Simulation summary

r2SCAN meta-GGA gives HgSiO3 in Pnma, No. 62 a calculated density of 5.99 g cm⁻³ and an E_coh of 4.63 eV per atom.

PBEsol against the same mixture predicts that NiAs-type PtSb (compare: mixture) has a ΔE vs. competing-phase mixture (PBEsol) of -29 meV atom⁻¹.

r2SCAN meta-GGA gives Y2RuSi2 in C2/m a calculated density of 5.63 g cm⁻³, an energy relative to the most stable decomposition products of -9 meV atom⁻¹, an E_coh of 5.70 eV per atom and a DOS(EF) of 0.51 per eV per atom.

r2SCAN meta-GGA gives Ti3CoOsCu in P3m1 a net spin moment of 0.1 μB/atom.

HSE06+D3 predicts that cinnabar (HgS) in P3121 has a volume per atom of 23 Å^3/atom. When it is measured, the volume is 23.55 Å³/atom (diffraction).

r2SCANh gives Na3ON3 in R-3m, No. 166 a formation energy per atom of -0.6 eV per atom.

r2SCAN meta-GGA predicts that AgInTe2 in R-3m has a formation energy per atom of -0.3 eV per atom. Experimentally, AgInTe2 (I-42d) has a formation enthalpy of -123 kJ/mol, or -0.3187 eV/atom.

r2SCAN meta-GGA predicts that CeIr2B2 in I4/mmm has a formation energy per atom of -0.7 eV per atom.

r2SCAN meta-GGA predicts that Li2Mn2O3 in I-4m2 has a net spin moment of 0.0 μB/atom.

HSE06 hybrid DFT gives Ge5As2Te8 in P-3m1, No. 164 a calculated minimum direct band gap of 0.35 eV.

HSE06 hybrid DFT predicts that yttrium pyrosilicate in Pnma, No. 62 has a calculated minimum direct band gap of 7.02 eV.

RPBE gives Ni2NaGeO6 in C2/m, No. 12 (compare: mixture) a bandgap computed using the RPBE functional of 0.00 eV.

r2SCAN meta-GGA gives Mn2NiSe4 in Fd-3m, No. 227 a largest local moment of 3.78 Bohr magnetons, a magnetization of 0.50 T and an absolute value of the spin polarization at EF of 95 %.

r2SCAN+U gives Tl3NiF5 in P4/mmm a volume per atom of 18 Å^3/atom.

DFT (PBE) gives PtEuSi in P-6m2, No. 187 a volume per atom of 22 Å^3/atom.

r2SCAN meta-GGA predicts that cobalt(III) phosphate in P3_121, No. 152 has a largest local moment of 2.84 Bohr magnetons, a magnetization of 0.00 T and a FM stabilisation energy against the most favourable competing order of -13 meV per magnetic atom. Measurements on CoPO4 (Pnma) find an ordered moment of 3.1 μB (for Co, neutron powder diffraction).